First-principles data

Q: What does r2SCAN give for monoclinic CdLiKO<sub>2</sub> (C2/m)?
A: The volume is 15 Å^3/atom.

Q: What does r2SCAN give for Sr4CaCl10 (Immm)?
A: The volume is 28 Å^3/atom.

Task: estimate the r²SCAN+rVV10 result for cubic Zn<sub>3</sub>Rh<sub>4</sub>As (Im-3m).
Answer: volume 13 Å^3/atom

Q: What does r²SCAN+rVV10 give for monoclinic Mo<sub>4</sub>BaSb<sub>2</sub>O<sub>16</sub> (C2/c)?
A: The volume is 14 Å^3/atom.

Q: What does r2SCAN give for monoclinic Sc<sub>5</sub>CS<sub>4</sub> (C2/m)?
A: The volume is 17 Å^3/atom.

Q: What does r2SCAN give for HfAu4 (I4/m)?
A: The volume is 18 Å^3/atom.

Task: estimate the r2SCAN result for orthorhombic Ga<sub>9</sub>Co<sub>3</sub>Sm<sub>2</sub> (Cmcm).
Answer: volume 16 Å^3/atom

Task: estimate the r²SCAN+U result for Li5Fe3O8 (Cmc21).
Answer: volume 9 Å^3/atom

Task: estimate the r2SCAN result for NiSn2 (Fm-3m).
Answer: volume 20 Å^3/atom

Task: estimate the r2SCAN result for ilmenite-type TiZnO<sub>3</sub>.
Answer: volume 10 Å^3/atom

Task: estimate the r²SCAN+rVV10 result for anorpiment (As<sub>2</sub>S<sub>3</sub>) (P-1).
Answer: volume 25 Å^3/atom
Measurements on it find a volume of 24.42 Å³/atom (diffraction).

Task: estimate the HSE06 result for V7O13 (P-1).
Answer: volume 10 Å^3/atom
Experimentally, it has a volume of 9.93 Å³/atom (diffraction).

Task: estimate the r²SCAN+U result for monoclinic Fe<sub>7</sub>Li<sub>4</sub>O<sub>12</sub> (C2/m).
Answer: volume 10 Å^3/atom

Q: What does r2SCAN give for trigonal GaCo<sub>5</sub>Mn<sub>6</sub> (P3m1)?
A: The volume is 12 Å^3/atom.

Q: What does r2SCAN give for monoclinic Ir<sub>4</sub>Si<sub>5</sub> (P2<sub>1</sub>/m)?
A: The volume is 14 Å^3/atom.

Task: estimate the r2SCAN result for cubic Au<sub>15</sub>Sc (Im-3m).
Answer: volume 18 Å^3/atom